According to r2SCAN+rVV10, CuLa2CsSe4 (Cmcm) has a V/N of 29.9 Å3/atom. Experimentally, it has a volume of 29.83 Å³/atom (diffraction).